Computed values

With PBE, we obtain for iodine on the selenium site in marcasite-type iron diselenide (on 1 of 16 sublattice sites) (remark: doubtful: the moment doesn't fit the electron count, so bands are partly filled on this k-mesh) a M_tot per cell of 0.889 Bohr magnetons and a maximum atom-resolved spin moment of 0.153 Bohr magnetons. Calculations on CaGa2 (P6_3/mmc) with r²SCAN yield an E_f of -0.60 eV atom⁻¹. Experimentally, it has a formation enthalpy of -116 kJ/mol (give or take 0.05, at 298 K, by liquid-gallium solution calorimetry). Calculations on an atomically thin sheet of ordered Hf0.5Zr0.5PCl (Pm) (2-layer) with HSE06@PBE yield a computed direct gap Eg,dir of 2.001 eV. Calculations on the ordered Hf0.5Ti0.5MoSi2 (100) surface (C2/m) (12.5 Å thick) with PBEsol yield an E_vac − EF of 4.02 eV. With PBE, we obtain for a (001) slab of cassiterite (tin dioxide) (4.9 Å thick) an average nearest-neighbor distance of 1.983 Å, a film thickness (nucleus to nucleus) of 3.433 Å and a shortest nearest-neighbor distance of 1.967 Å. Calculations on the IrCo2Al (010) surface (Immm) (4.1 Å thick) with PET-OMat-S (machine-learned potential) yield a surface energy of 1.92 J/m^2. With PBEsol, we obtain for the PtNi4Al5 (110) surface (P4/mmm) (6.1 Å thick) a surface energy of 1.68 J/m^2. With PBE, we obtain for ordered Al0.75In0.25P0.5Sb0.5 (Cm) a ρ of 3.921 g/cm^3, an average nearest-neighbor distance of 2.491 Å, a cell length a of 13.98 Å, a b-axis length of 4.224 Å, a c-axis lattice parameter of 7.296 Å and a lattice angle β of the conventional cell of 99.73 °. Calculations on the AuGaSeTe (11-20) surface (R3m) (8.6 Å thick) with PBEsol yield a surface energy of 0.14 J/m^2. With PBEsol, we obtain for MnNiTe2 (P-3m1) a magnetic moment per atom of 0.81 μB per atom. With rev-vdW-DF2, we obtain for a sheet of PbSnO2 (P4mm) (4 layers) a cleaving energy of 0.74 J/m^2. With PBE, we obtain for mercury on the indium site in ordered InGa0.5Al0.5O3 (P-6m2) (on 1 of 6 sublattice sites) a substitution energy of 4.69 eV. Calculations on a neutral vacant sulfur site (site 3 of 4) in GeSb2S4 (R3m) (28 atoms per supercell) with LDA yield a computed HOMO-LUMO gap of 0.096 eV. With PBEsol, we obtain for ordered Sr2ScTa0.5Nb0.5O6 (I4/mmm) (remark: doubtful: the cell and its end members may not have kept one structure) an enthalpy of mixing ΔH_mix from the P4/mmm end members Sr2ScTaO6 and Sr2ScNbO6 of 0.101 meV atom⁻¹. Calculations on arsenic on the selenium site (site 1 of 2) in ordered MoS0.5SeTe0.5 (P3m1) (As doping level: 25%) with PBE+D3(BJ) yield a cell length a of 3.269 Å, a c-axis lattice parameter of 12.81 Å, an avg. dopant–NN distance (3 neighbors) of 2.560 Å and a ΔV/V (per-atom volumes) of -1.352 %. Calculations on the Ta2WSi6 (001) surface (C222) (6.5 Å thick) with r²SCAN (remark: doubtful: it includes the strain energy of another functional's geometry) yield a surface energy of 2.37 J/m^2. With RPBE, we obtain for the delta-titanium hydride (110) surface (7.7 Å thick) a density of states within about 0.2 eV of the Fermi energy of 0.473 states/eV per atom. Calculations on an atomically thin sheet of SiSSe with PET-MAD-S 1.6+D3(BJ) (machine-learned potential) yield an average in-plane Young's modulus of the sheet of 92.18 N/m. Calculations on gold on the magnesium site (site 2 of 2) in ordered Mg0.8Zn0.2O (R-3m) (on 1 of 16 sublattice sites) with PBE yield a substitution energy of 7.55 eV. With PBEsol, we obtain for the (100) surface of β-Ga2O3 (C2/m) (17.9 Å film) an ionization energy of 7.07 eV. With PBE+D3(BJ), we obtain for C substituting for N (site 3 of 4) in Si2GeN4 (P21/m) (1 in 16) (remark: doubtful: it includes the strain energy of another functional's geometry) a substitution energy of 3.34 eV. Calculations on a sheet of GaSbTe3 (R3m) (1 layer) with PBE+D3(BJ) yield a cleaving energy of 0.50 J/m^2. Calculations on a (100) slab of MnAs (manganese arsenide) (Pnma) (10.8 Å thick) with PBEsol yield a surface energy of 2.01 J/m^2. Calculations on Cu3In2GaS3Se3 (P31m) with PW91 yield a computed VBM–CBM gap of 0.00 eV.